Formula, Space group, System, Method, Result, expt.
rhombohedral MgZr2, R-3m, -, r2SCAN meta-GGA, volume 24 Å³/atom, -
orthorhombic Sc3IrSi3(103), Pnma, -, r2SCAN meta-GGA, surface energy 1.7 J/m2, -
KNdO2, R-3m, -, r2SCAN meta-GGA, formation energy -2.9 eV/atom, -
tetragonal BiGa2S4, P4/nnc, "temperature: 600, bands: hse06, carriers: electrons, doping: 19", "AMSET without the carriers' screening of phonons (r²SCAN's bands fitted to HSE06's, without spin-orbit coupling)", Seebeck coefficient with 10¹⁹ electrons per cm³ at 600 K by AMSET -582 μV/K; peak power factor with electrons at 600 K by AMSET 4.6 μW/(cm K²); peak power factor with electrons at 600 K by AMSET along the best axis 6.8 μW/(cm K²); ratio of the best axis's peak power factor with electrons at 600 K by AMSET to the worst axis's at that doping 1.9; peak figure of merit with electrons at 600 K for an assumed lattice 0.25, -
orthorhombic Tl2Cu2SnTe4, Fmm2, -, r²SCAN+rVV10, bulk modulus 33 GPa, -
orthorhombic TlIn2GaTe4, I222, -, r2SCAN meta-GGA, electronic permittivity by r2SCAN 11.89, -
triclinic ZnNi3B4O10, P1, -, r²SCAN+U, density 4.35 g/cm³; energy above competing phases 19 meV/atom, -
Ti2AlN MAX phase, -, -, r2SCAN meta-GGA, shear modulus 130 GPa; Young's modulus 310 GPa, "shear modulus = 124 GPa (MAX phase, hexagonal), Young's modulus = 285 GPa (211 MAX phase)"
rhombohedral MnNi4Zn3, R-3m, -, r2SCAN meta-GGA, width of the hyperbolic range of photon energy 0.00 eV; chroma C* 8; lightness L* 79; redness a* -1; yellowness b* 8; least plasma energy over polarisations 5.71 eV, -
tetragonal CuAl2AsSe2(001), I-4m2, -, r²SCAN+rVV10, ionization energy 5.0 eV, -
Ir3Si5, P21/c, -, r2SCAN meta-GGA, net magnetic moment 0.0 μB/atom, -
monoclinic YTa3N6(10-3), P2_1/m, -, r2SCAN meta-GGA, ionization energy 5.3 eV, -
tetragonal Nb3Cu, P4/nmm, -, r2SCAN meta-GGA, formation energy 0.0 eV/atom, -
rhombohedral Au4Cd10As(01-15), R-3m, -, r2SCAN meta-GGA, surface energy 0.6 J/m2, -
sulvanite-type Cu3TaTe4, -, -, r²SCAN+rVV10, lattice thermal conductivity in its best direction at 300 K by the Boltzmann equation in r2SCAN 5.00 W/(m K), -
orthorhombic InBr2, Pnna, -, strained cells' stresses (r²SCAN+rVV10), "longitudinal modulus, as AMSET was given it 23 GPa", -
trigonal Bi4In2Se9, P-3c1, -, perturbation theory (r²SCAN), "electronic permittivity, as AMSET was given it 13.8", -
orthorhombic CuAlTeS, I2_12_12_1, -, "at 0 K, r²SCAN", largest clamped Pockels coefficient r 0.61 pm/V; largest clamped n³r over the permittivity along the field 1.35 pm/V; clamped n³r in the best direction 12.3 pm/V, -
AgCdF3, R3c, -, r²SCAN+rVV10, volume 15 Å³/atom, -
β-HgO2, -, -, HSE06 hybrid DFT, volume 16 Å³/atom, volume = 14.62 Å³/atom (diffraction)
pyrite-type MgSe2, Pa-3, "temperature: 900, bands: hse06, carriers: holes, doping: 19", perturbation theory (r²SCAN), "electronic permittivity, as AMSET was given it 6.4", -
monoclinic Ti3Nb2C4, C2/m, -, "r²SCAN, with independent particles", film's extinction coefficient k at 193 nm 2.27; film's refractive index n at 193 nm 2.02, -
Cr3SiB4, Pmmm, -, DFT (PBEsol), shear modulus 169 GPa; Young's modulus 426 GPa, -
TmRu2, P63/mmc, -, linear response in r²SCAN, electron-phonon coupling λ 0.92, -